Simulation summary

compound  symmetry  method  V/N [Å³ per atom]  observed
orthorhombic Cu4Ge4U3  Immm  r2SCAN meta-GGA  18.1  -
tetragonal Cu2MnNi9  P4/mmm  r2SCAN meta-GGA  10.8  -
C12H16N6O2  C2/c  r²SCAN+rVV10  9.0  -
orthorhombic Cd2Rb5Tl11  Amm2  r2SCAN meta-GGA  36.8  -
C15H6F4Hg2N2O  P21  r²SCAN+rVV10  12.4  -
orthorhombic F11Ni6O  Amm2  r²SCAN+U  11.1  -
monoclinic PtSr2  C2/m  r²SCAN+rVV10  35.0  -
monoclinic LaO8RbTe2  C2/c  r2SCAN meta-GGA  14.4  -
rhombohedral Ir3La2Si  R-3m  r2SCAN meta-GGA  18.7  -
tetragonal AuIn2LiTe4  I-42m  r²SCAN+rVV10  32.4  -
monoclinic Bi4ScY2Zr  P2/m  r²SCAN+rVV10  28.7  -
orthorhombic As2Cs2Zr  Ibam  r²SCAN+rVV10  39.6  -
monoclinic F8HgNa2Pd  P2/m  r2SCAN meta-GGA  14.5  -
orthorhombic IrLa2  Cmc21  r2SCAN meta-GGA  29.3  -
HfTa2Ru  Immm  r2SCAN meta-GGA  17.5  -
orthorhombic silver orthovanadate  Pmn21  r2SCAN meta-GGA  14.7  Ag3VO4 (C2/c): volume 14.58 Å³/atom (100 K, diffraction)
rhombohedral Br6Cu2HgTl  R-3  r²SCAN+rVV10  29.6  -
La2Rh5Zn2Sn  P4/mbm  r2SCAN meta-GGA  17.8  -
tetragonal H4KNaPd  I-4m2  r2SCAN meta-GGA  16.0  -
tetragonal La5Se4Sn  I4/m  r²SCAN+rVV10  29.6  -
NbFe6Al5  Immm  r2SCAN meta-GGA  12.8  -
LaGdTl6  P4/mmm  r2SCAN meta-GGA  27.8  -
PtGe  C2/m  r2SCAN meta-GGA  17.0  PtGe (Pnma): volume 16.14 Å³/atom (diffraction)
rhombohedral Ac3O8Rb3Zr  R-3m  r2SCAN meta-GGA  21.1  -
cubic AlMnRhRu  F-43m  r2SCAN meta-GGA  13.4  -
RbTlCdI4  P21/m  r²SCAN+rVV10  42.3  -
monoclinic CdCl3Li  P21/m  r²SCAN+rVV10  21.9  -
orthorhombic BaCu2Si2  Cmcm  r2SCAN meta-GGA  20.8  -
orthorhombic Br5Cl7Sr6  Amm2  r²SCAN+rVV10  35.2  -
monoclinic LaLi3Pu2S6  C2/m  r2SCAN meta-GGA  22.1  -
monoclinic Fe3PtSb8  P2/m  r2SCAN meta-GGA  21.7  -
hexagonal Al3AuRh2Zr3  P-62m  r2SCAN meta-GGA  17.6  -